When trigonal SrNiTeO6 (#149) (biaxial ε_∥ = +1.2%, (0001) plane) is calculated with PBEsol+U, the calculated minimum vertical band gap is 1.662 eV.
We ran DFT-HSE06 on tetragonal Cd2HgSe3 (#115) and found that its calculated minimum vertical band gap is 0.891 eV.
When trigonal HfZrPtSe6 (#156) (+1.12% [11-20]/[1-100] shear strain) is calculated with HSEsol, the calculated minimum vertical band gap is 1.337 eV.
We ran PBEsol+D3(BJ) on rhombohedral Cs2Rb2CdP2 (#166) and found that its calculated minimum vertical band gap is 0.850 eV.
When orthorhombic BWO (#41) (uniaxial strain ∥ [010]: -2.25%) is calculated with DFT-HSE06, the calculated minimum vertical band gap is 3.282 eV.
When Ba2CdBi2 (Cmc21) is calculated with DFT-HSE06, the calculated minimum vertical band gap is 0.442 eV and the directionally averaged hole effective mass (harmonic mean) is 0.157 m₀.
We ran r2SCANh on rhombohedral Ca2STe (#160) and found that its calculated minimum vertical band gap is 3.294 eV.
We ran DFT-HSE06 on tetragonal potassium chloroplatinite (#123) and found that its calculated minimum vertical band gap is 3.387 eV.
When 2H-MoTe2 (P63/mmc) (+0.5% uniaxial strain along [11-20]) is calculated with rev-vdW-DF2, the calculated minimum vertical band gap is 0.984 eV. In the lab, unstrained MoTe2 (P63/mmc) shows a smallest direct gap of 1.03 eV (room-temperature photoluminescence).
We ran HSEsol on LiSr2AgP2 (P-6m2) and found that its calculated minimum vertical band gap is 1.386 eV.
We ran DFT-PBEsol on TeO3 (R-3c) (+1.6% uniaxial strain along [0001]) (remark: doubtful: two programs disagree under PBEsol) and found that its calculated minimum vertical band gap is 1.144 eV.
We ran GW (G0W0@r2SCAN) on tetragonal KMgBN2 (#119) and found that its calculated minimum vertical band gap is 3.123 eV.
When YAlO3 (Pnma) (+2.4% uniaxial strain along [100], other dimensions held) is calculated with DFT-HSE06, the calculated minimum vertical band gap is 7.355 eV.
We ran DD-RSH-CAM on monoclinic HfSnPtSe6 (#8) and found that its calculated minimum vertical band gap is 1.675 eV.
When Ge3Si7 (R3m) (-0.75% biaxial strain in the (0001) plane) is calculated with DFT-HSE06, the calculated minimum vertical band gap is 1.969 eV, the energy difference ΔE with respect to the unstrained lattice is 1.630 meV per atom and the average in-plane stress (tensile positive) is -1.689 GPa.
We ran evGW0@PBEsol on monoclinic YSeO3F (#11) and found that its calculated minimum vertical band gap is 6.844 eV.
We ran DFT-PBEsol on orthorhombic InAl2PAs2 (#44) (external pressure of 1 GPa) and found that its calculated minimum vertical band gap is 1.526 eV.
We ran DD-r2SCANH on wurtzite MgSe (P63mc) (+3.6% biaxial strain in the (11-20) plane) and found that its calculated minimum vertical band gap is 4.084 eV. As measured, unstrained MgSe (zincblende, F-43m) has a band gap of 4.0 eV.
When Na3TaSe2Po2 (Fmm2) is calculated with DFT-HSE06, the calculated minimum vertical band gap is 1.331 eV.
When ZnAs (Pbca) (at 16 GPa) is calculated with mBJ (remark: doubtful), the calculated minimum vertical band gap is 1.584 eV.
When orthorhombic In4GaSb5 (#44) is calculated with DFT-HSE06, the calculated minimum vertical band gap is 0.285 eV. Experimentally, Ga0.2In0.8Sb (alloy, F-43m) has a band gap of 0.23 eV (polycrystal, 300 K, electrical and optical).
We ran DFT-HSE06 on rhombohedral ScC3O6H3 (#160) (same cell size and shape as YC3O6H3) and found that its calculated minimum vertical band gap is 5.170 eV.
We ran DFT-HSE06 on stannite-type Cu2HgSnTe4 (+0.75% [110]/[001] shear strain) and found that its calculated minimum vertical band gap is 0.363 eV.
We ran HISS on orthorhombic In2TaAsO8 (#65) (same cell size and shape as Ga2TaAsO8) and found that its calculated minimum vertical band gap is 4.819 eV.